First-principles data

| formula | space group | case | experiment | method | remark | result |
|---|---|---|---|---|---|---|
| ErPdBi | F-43m | - | - | HSEsol | - | mean atomic volume 23.5 Å3/atom |
| orthorhombic Cu2CdSiS4 | Pmn2_1 | geometry: r2SCAN | band gap 2.45 eV (wurtz-stannite, 300 K, indirect) | CAM-B3LYP | - | calculated bandgap energy 5.14 eV |
| rhombohedral vanadium(III) oxide | - | - | volume 9.86 Å³/atom (diffraction) | r2SCAN0 | - | mean atomic volume 10.0 Å3/atom |
| MoI2 | Cmce | - | - | r2SCAN0 | - | calculated bandgap energy 3.51 eV |
| beta-K2SO4-type barium orthosilicate | - | geometry: r2SCAN | - | LC-ωPBE | - | calculated minimum direct band gap 11.98 eV |
| pyrite FeS2 | Pa-3 | - | refractive index 2.5 (pyrite type, at 496 nm) | BLYP | of the electrons alone, at long wavelengths | refractive index 4.48; optical birefringence 0.000 |
| tetragonal La5Si3 | I4/mcm | - | - | r2SCAN0 | - | La spin moment 0.34 μ_B |
| B2 ScCu | Pm-3m | - | a = 3.256 Å (CsCl type, 298 K) | revPBE+D3 | - | length of lattice vector a 3.180 angstrom |
| seligmannite PbCuAsS3 | - | - | - | optB88-vdW | - | ΔHf -0.37 eV atom⁻¹ |
| Na2Be4(B2O5)(BO3)2 | P1 | - | - | B3LYP | - | mean atomic volume 9.8 Å3/atom |
| Heusler Ni2VSn | - | - | - | LDA | - | net magnetic moment μ 0.00 μ_B/atom |
| ReB4 | P63/mmc | - | - | PBE+D3 | - | effective isotropic shear modulus μ 236 GPa; polycrystalline Young's modulus E 570 GPa; orientation-averaged Poisson's ratio 0.207; stiffness matrix element C11 597 GPa; stiffness matrix element C12 133 GPa; stiffness matrix element C13 123 GPa |
| Dy2O3 | Ia-3 | on the r2SCAN structure | band gap 5.0 eV | G0W0@r2SCAN | 4f levels left out | calculated minimum direct band gap 6.10 eV |
| chalcopyrite ZnSiP2 | I-42d | - | formation enthalpy -123.9 kJ/mol | LAK | - | ΔHf -0.44 eV atom⁻¹ |
| ferrous metasilicate orthopyroxene | - | - | volume 10.94 Å³/atom (297 K, diffraction) | LAK | - | mean atomic volume 11.2 Å3/atom |
| Cu3SbSe4 | I-42m | - | - | r²SCAN | - | stiffness matrix element C33 85.2 GPa; stiffness matrix element C66 31.4 GPa |